DFT-HSE06 gives GeMoSi in Fdd2 a DOS within ~0.2 eV of E_F of 0.066 states/eV per atom.
DFT (LDA) predicts that In4Sb3N in P-43m has a DOS within ~0.4 eV of E_F of 0.386 states/eV per atom and an E_mix (ref. InSb and InN, both F-43m) of 194.7 meV per atom.
optB86b-vdW gives Cu3Ni in R-3m a DOS within ~0.2 eV of E_F of 0.499 states/eV per atom and an average Fermi velocity of 5.582 10⁵ m/s.
DFT-PBEsol gives HgNb3 in Pm-3n a lowest optical-branch frequency at the BZ center (negative for an imaginary mode) of 74.33 cm-1.
DFT-r2SCAN gives As2CdK4 in R-3m (remark: doubtful) a hole effective mass m_h* harmonically averaged over directions of 2.031 m0.
DFT-PBEsol predicts that AsBr3Cl3MgRb in P1 has a formation enthalpy of -1.34 eV per atom.
r2SCAN+rVV10 gives K2SSbScTe3 in Pm (remark: doubtful: it includes the strain energy of another functional's geometry) an E_mix (ref. K2ScSbTe4 and K2ScSbS4, both P2/m) of 28.32 meV per atom.
DFT (LDA) predicts that Cu2GaS4Y in I-4 has a computed minimum vertical band gap of 1.409 eV.
DFT-r2SCAN predicts that Ge9C in R3m (-0.8% uniaxial strain along [0001]) has a unit-cell edge length a of 3.889 angstrom, a c-axis length of 47.18 angstrom, a theoretical density of 5.367 g/cm^3, an average nearest-neighbor distance of 2.311 angstrom, a minimum first-shell distance around Ge of 1.981 angstrom and a longest Ge–neighbour distance in the first coordination sphere of 2.441 angstrom.
PET-OMAD-S (machine-learned potential) gives Nb2WMo in F-43m a volume per atom of 16.4 Å3/atom.
B1WC gives 3R-MoSe2 (-0.75% strain applied along the [11-20] axis) a computed band gap of 1.58 eV. Experimentally, MoSe2 (R3m) has an optical gap of 1.54 eV (nanostructure, 1 layer, photoluminescence).
SevenNet-0 (machine-learned potential) predicts that GeInLa2 in Fm-3m has a formation enthalpy of -0.58 eV per atom.